crystal  space group  system  functional  remark  ω_max(Γ) [cm^-1]  observed
Hf2ZnGa  Amm2, orthorhombic  -  GGA-PBEsol  without LO-TO splitting  248  -
LaPt4Al3  R-3m, rhombohedral  +2.25% (11-20) biaxial strain, out-of-plane dimension fixed  HSE  without LO-TO splitting  343  -
alpha-quartz SiO2  -  P = 1.5 GPa  PET-OMAD-S (machine-learned potential)  without LO-TO splitting  1118  SiO2 (P3221) at ambient pressure: highest zone-centre phonon 1157 cm⁻¹ (1.5 K, infrared reflectivity fit)
PtAgCu  I4mm, tetragonal  -  PET-OMAD-S (machine-learned potential)  without LO-TO splitting  216  -
CaCo2SiSb  I4mm  -  MACE-MPA-0 (machine-learned potential)  without LO-TO splitting  330  -
HfZrTiTe6  P312, trigonal  -  rVV10  without LO-TO splitting  213  -
CaAu2As2  I4/mmm, tetragonal  -  GGA-PBEsol  without LO-TO splitting  206  -
CrFeCoSn  F-43m  -  HSE  doubtful: the result may have an error that comes from the set-up or the analysis; without LO-TO splitting  251  -
Y2LuInO  P4/mmm, tetragonal  -  GGA-PBEsol  without LO-TO splitting  408  -
SiGe  R-3m, rhombohedral  biaxially strained by +3% in the (11-20) plane  GGA-PBEsol  without LO-TO splitting  462  Si0.5Ge0.5 (diamond-type random alloy, Fd-3m): highest zone-centre phonon 490 cm⁻¹ (film, 300 K, Raman scattering)
Pb2OSe  I-42d, tetragonal  -  GGA-PBEsol  without LO-TO splitting  276  -
Ga2Te3  I41md, tetragonal  biaxially strained by +0.75% in the (001) plane  r²SCAN  without LO-TO splitting  252  -
ScZnIn2  P4/mmm, tetragonal  -  HSE  without LO-TO splitting  231  -
TaRh2Ni  P4/mmm, tetragonal  -  GGA-PBEsol  without LO-TO splitting  237  -
CuSnF6  P-1, triclinic  -  r²SCAN  without LO-TO splitting  612  -
Ca2ZnGa3Al4  P-4m2  -  PET-OMAD-S (machine-learned potential)  without LO-TO splitting  345  -
In3Al2Sb3As2  R3m, rhombohedral  P = 1.5 GPa  PET-OMat-S (machine-learned potential)  without LO-TO splitting  347  -
In2PBi  R3m  -  PET-MAD-S 1.6 (machine-learned potential)  without LO-TO splitting  313  -
PtTiCu2  Cmmm, orthorhombic  -  EAM (force field)  doubtful: it relaxed to a cell whose proportions differ from the given one's by over 8%; without LO-TO splitting  322  -
Cs3Au2I  Immm, orthorhombic  at the lattice parameters of Cs3Au2Br  LDA  without LO-TO splitting  130  -
Au2Ag2SnSb  I4mm, tetragonal  at the lattice parameters of Au2Cu2SnSb  r²SCAN  without LO-TO splitting  213  -
InSiS3  P-31m, trigonal  biaxially strained by -0.5% in the (0001) plane  HSE06+D3  without LO-TO splitting  607  -
BeCdGeS3O  P1, triclinic  biaxially strained by -2% in the (010) plane  r²SCAN  without LO-TO splitting  824  -
LaTaO4  Cmc21  +2% uniaxial strain along [010], other dimensions held  r²SCAN  without LO-TO splitting  826  unstrained LaTaO4 (P21/c): highest zone-centre phonon 832 cm⁻¹ (polycrystal, 97.5% dense, infrared reflectivity fit)
Ba2CaO3  C2/c  +2.4% shear strain between [001] and [010]  GGA-PBEsol  without LO-TO splitting  551  -
MoNi2  P6/mmm, hexagonal  -  GGA-PBEsol  without LO-TO splitting  319  -
In2TeSe  P4mm, tetragonal  -  HSE  without LO-TO splitting  147  -
WTi3C4  Amm2, orthorhombic  -  HSE  without LO-TO splitting  784  -
ZnAl2SiN4  I-42m, tetragonal  -  PET-MAD-S 1.6 (machine-learned potential)  without LO-TO splitting  813  -
Tl3VO4  Imm2, orthorhombic  uniaxial strain ε = -1.5% along [100]  GGA-PBEsol  without LO-TO splitting  822  -
PbMnBr2I2  C2/m  on the lattice of PbCdBr2I2  rVV10  without LO-TO splitting  146  -
HgPb2Br4  C2/m, monoclinic  -  PET-OMAD-S (machine-learned potential)  without LO-TO splitting  122  -